Computed values

* Li₃Zn₂Be₂Al₃S₁₀ (P2₁): G0W0 with spin-orbit coupling calculated band gap Eg 5.38 eV
* ErAgSe₂ (P2₁2₁2₁): DFT-r2SCAN atomic volume 24.3 A^3/atom; vs experiment: volume = 24.69 Å³/atom (diffraction)